compound	space group	case	method	remark	result	measured
enargite Cu3AsS4	-	-	vdW-DF3-opt2	doubtful: it includes the strain energy of another functional's geometry	ΔE_f -0.28 eV atom⁻¹	formation enthalpy -172.2 kJ/mol (powder, 298 K, EMF)
strontium manganese tungsten oxide SrMnWO6	P312	-	WC	doubtful: it includes the strain energy of another functional's geometry	ΔE_f -2.33 eV atom⁻¹	-
hafnium nickel aluminum arsenide Hf2Ni2AlAs	I-42d	under uniaxial strain of +1% in the [001] direction	HSE	-	theoretical E_g (direct) 0.733 eV; strain energy E_s 1.041 meV per atom; stress along the uniaxial loading direction (positive for tension) 1.986 GPa	-
RePd5 intermetallic	Cmmm	-	r²SCAN	-	atomic volume 14.7 Å³/atom	-